Calculated properties

Crystal; Space group; Case; Functional; Remark; Result; observed
TiTaW2Mo4; P4/mmm; -; PET-OMAD-S (machine-learned potential); -; bulk modulus B 238 GPa; -
InGaAs2; P-4m2; on the lattice of InGaSb2; GGA-PBEsol; -; "mean distance to the closest neighbouring atom 2.706 Å; mean distance between the arsenic site and the 4 closest atoms 2.736 Å"; -
In2Ga3AlN6; Cm; (100) plane strained biaxially by +2.4%; GGA-PBE; -; m_e* 0.11 mₑ; -
PbZn5S6; P3m1; -; PBE0@PBE; -; calculated minimum direct band gap 2.597 eV; -
Ba3BPO3; P63/mmc; +2% biaxial strain in the (0001) plane, other dimensions held; GGA-PBE; -; calculated energy band gap 1.60 eV; -
AlGa2N3; P3m1; -; PET-OMat-S (machine-learned potential); -; bulk modulus B 175 GPa; -
SnGe7Se8; Cm; (001) plane strained biaxially by +2.4%, remaining dimensions unchanged; GLLB-SC; -; hole effective mass (harmonic mean over directions) 1.461 mₑ; -
Ga3PAsSb; P3m1; -; GGA-PBE; doubtful; "elastic constant C44 32.90 GPa; Poisson's ratio (Voigt–Reuss–Hill average) 0.234; empirical-model Hv 5.562 GPa; polycrystalline P-wave velocity 4.666 km s⁻¹; polycrystalline transverse sound velocity 2.748 km s⁻¹; Debye temperature from elastic constants 311.0 K"; -
delafossite copper indium oxide; -; -; PET-MAD-S 1.6 (machine-learned potential); -; bulk modulus B 134 GPa; -
α′-Ag3In; -; -; SevenNet-0 (machine-learned potential); -; atomic volume 19.0 A^3/atom; volume 17.79 Å³/atom (diffraction)
Ge4SnSe5; R-3m; -; MACE-MPA-0 (machine-learned potential); -; "G_VRH 29.02 GPa; Hill Young's modulus E_H 74.78 GPa; elastic constant C11 95.84 GPa; elastic constant C12 31.49 GPa; elastic constant C13 48.65 GPa; elastic constant C33 80.91 GPa"; -
Fe3In2; R-3m; -; PET-OMat-S (machine-learned potential); without LO-TO splitting; highest phonon wavenumber at q = 0 (without LO–TO splitting) 248 cm⁻¹; -
CrMoN2; P63/mmc; (0001) plane strained biaxially by +2.4%; optB88-vdW; -; atomic volume 9.4 A^3/atom; -
CuInGaO4; R3m; -; HSE06 hybrid DFT; -; maximum local spin moment 0.784 μB; -
Ta5Ge3; I4/mcm; (001) plane strained biaxially by +0.75%; PET-OMat-S (machine-learned potential); -; atomic volume 17.0 A^3/atom; -
Cu3Au-type HfRh3; -; at a pressure of 12 GPa; SCAN; -; atomic volume 14.0 A^3/atom; HfRh3 (Pm-3m) at ambient pressure: volume 14.96 Å³/atom (diffraction)